WB$_2$ (tungsten diboride) (R$\bar{3}$m) by PET-OMat-S (machine-learned potential) → volume 9.6 Å³/atom; vs experiment: WB2 (P6/mmm): volume = 8.03 Å³/atom (diffraction)
AuLi$_2$ (Immm) by DFT-r2SCAN → density 7.801 g/cm³
Ag$_7$Pt (C2/m) by DFT-r2SCAN → formation energy -0.01 eV/atom
HfZrS$_2$Se$_2$ (Pm) by rVV10 → volume 24.4 Å³/atom